Simulation summary

Calculations on SrAgCuSi2 (F222) with hybrid DFT (HSE06) yield a density of states within about 0.4 eV of the Fermi level of 0.272 states/eV per atom. With PET-OMAD-S (machine-learned potential), we obtain for CaAuZn2Si (I4mm, tetragonal) (-1.2% uniaxial strain along [100]) a lowest optical phonon at the zone centre (negative if imaginary) of 93.25 cm⁻¹. With SevenNet-0 (machine-learned potential), we obtain for CsTlIn2Cl4 (P2/m) (remark: without LO-TO splitting) a highest zone-center phonon frequency of 152 cm⁻¹. Calculations on SrCaF4 (P4/mmm, tetragonal) (1 + 1 superlattice) with DFT (r2SCAN) (remark: doubtful) yield a mean lattice thermal conductivity at 300 K of 5.840 W/(m K), a lattice thermal conductivity across the c axis at 300 K of 6.379 W/(m K), a lattice thermal conductivity along the c axis at 300 K of 4.761 W/(m K) and a mean lattice thermal conductivity at 300 K with a single isotope of each element of 5.852 W/(m K). When SrCaF4 (alloy, Fm-3m) is measured, the thermal conductivity is 3.38 W/(m K) (295 K). With RPA@r²SCAN, we obtain for ScPtP (P-6m2, hexagonal) a formation energy of -1.21 eV per atom. Calculations on titanium(IV) oxide-II (Pbcn, orthorhombic) (+1.8% shear strain between [001] and [100]) with DFT (r2SCAN) yield a lowest optical phonon at the zone centre (negative if imaginary) of 147.0 cm⁻¹, a mean electronic relative permittivity of 6.695 and a long-wavelength refractive index (mean over directions) of 2.587. Experimentally, unstrained TiO2 (anatase, I41/amd) has a refractive index of 2.5612 (at 589.3 nm). Experimentally, unstrained TiO2 (rutile, P42/mnm) has an electronic permittivity of 7.37 (weighted mean over directions). With HISS, we obtain for ScAlN2 (Cmmm) a highest zone-centre vibration of the computed cell of 826.7 cm⁻¹. With DFT (PBEsol), we obtain for Ti2Pt2GeC (R3m, rhombohedral) (remark: doubtful) a mean electronic relative permittivity of 20.54 and a long-wavelength refractive index (mean over directions) of 4.532. Calculations on Cu2TlAlSe2S2 (P1, triclinic) with SevenNet-l3i5 (machine-learned potential) yield a transverse speed of sound in a polycrystal of 1.905 km/s and an elastic Debye temperature of 226.5 K. Calculations on SrCaPb2TeS3 (Pm, monoclinic) with DFT (r2SCAN) yield a lowest optical phonon at the zone centre (negative if imaginary) of 26.25 cm⁻¹, a mean electronic relative permittivity of 7.119 and a long-wavelength refractive index (mean over directions) of 2.668. Calculations on PdSiS3 (C2/m, monoclinic) with rVV10 (remark: without LO-TO splitting) yield a highest zone-center phonon frequency of 534 cm⁻¹. Calculations on TaPd2 (Immm, orthorhombic) (+1.2% biaxial strain in the (001) plane) with hybrid DFT (HSE06) yield a volume of 15.7 Å³ per atom. Measurements on unstrained TaPd2 (Immm) find a volume of 15.36 Å³/atom (diffraction). With PET-OMat-S (machine-learned potential), we obtain for Ca6ZrS8 (Fm-3m, cubic) a formation energy of -2.05 eV per atom. Calculations on Ti3Mo2WGe2Si (Amm2, orthorhombic) with r²SCAN-L yield a volume of 15.5 Å³ per atom. With SCAN+rVV10, we obtain for MgY3O (Pm-3m, cubic) a volume of 22.3 Å³ per atom. Calculations on HfCrSi2C4 (P3m1, trigonal) (on the lattice of HfTaSi2C4) with DFT (r2SCAN) yield a lowest optical phonon at the zone centre (negative if imaginary) of 65.86 cm⁻¹. With DFT (r2SCAN), we obtain for NiInCu2 (I-4m2, tetragonal) (on the lattice of NiAgCu2) a net magnetic moment of 0.00 μB per atom. Calculations on CaCd2Zn2Te5 (R3m, rhombohedral) (-0.75% uniaxial strain along [0001]) with PET-MAD-S 1.6 (machine-learned potential) (remark: without LO-TO splitting) yield a highest zone-center phonon frequency of 232 cm⁻¹. With DFT (r2SCAN), we obtain for AlGa3Se4 (C2, monoclinic) a mean distance from the Se site to its 4 nearest neighbours of 2.648 Å. With GAM, we obtain for WPtS2Se2 (C2/m, monoclinic) a density of states within about 0.4 eV of the Fermi level of 0.394 states/eV per atom. Calculations on In2Te (R-3m, rhombohedral) with DFT (r2SCAN) yield a lattice constant a of 4.319 Å, a lattice constant c of 34.81 Å, a density of 6.329 g/cm³, a mean distance to the nearest neighbour of 3.111 Å, a shortest distance from In to its first shell of neighbours of 3.076 Å and a longest distance from In to its first shell of neighbours of 3.256 Å. Experiment gives In2Te (phase not stated) a density of 6.47 g/cm³. Calculations on NbAuAl (P63/mmc) with r²SCAN-L yield a density of states within about 0.2 eV of the Fermi level of 0.682 states/eV per atom. Calculations on H4NF-III with DFT (PBEsol) yield a static dielectric constant of 8.2. With vdW-DF-cx, we obtain for tricopper germanide (Pm-3m, cubic) a density of states within about 0.4 eV of the Fermi level of 0.302 states/eV per atom. With DFT (LDA), we obtain for ZnPb3O4 (Pmm2, orthorhombic) (remark: doubtful: it includes the strain energy of another functional's geometry) a formation energy of -1.32 eV per atom. With N12, we obtain for Ni3In (P63/mmc, hexagonal) (+4.5% biaxial strain in the (11-20) plane, other dimensions held) a density of states within about 0.2 eV of the Fermi level of 1.314 states/eV per atom, a spin polarisation near the Fermi level of -30.37 %, a largest spin moment on one atom of 0.143 μB, an energy relative to the unstrained cell of 48.64 meV/atom and a mean in-plane stress, positive in tension of 12.68 GPa. With rVV10, we obtain for As4O7 (P-1, triclinic) (remark: without LO-TO splitting) a highest zone-center phonon frequency of 732 cm⁻¹. Calculations on Mg2SSe (R-3m, rhombohedral) (at 2.5 GPa) with WC yield a volume of 18.3 Å³ per atom. With hybrid DFT (HSE06), we obtain for CsRb3H4Po4 (Imm2, orthorhombic) a calculated band gap of 0.00 eV. Calculations on CsKBi2O4 (C2, monoclinic) with DFT (r2SCAN) yield a static dielectric constant of 15.3. With DFT (r2SCAN), we obtain for wolframite-type MgMoO4 (P2/c) (-2.4% biaxial strain in the (001) plane) a lowest optical phonon at the zone centre (negative if imaginary) of 113.4 cm⁻¹, a mean electronic relative permittivity of 4.609 and a long-wavelength refractive index (mean over directions) of 2.147. When unstrained MgMoO4 (C2/m) is measured, the refractive index is 1.82 (powder, at 589 nm, least principal value, grain immersion in white light). Calculations on body-centered cubic elemental tantalum (+2.4% uniaxial strain along [111], other dimensions held) with DFT (r2SCAN) yield a resistivity at 300 K of 16.4 μΩ cm. In experiments on unstrained Ta (Im-3m), the resistivity is 12.5 μΩ cm.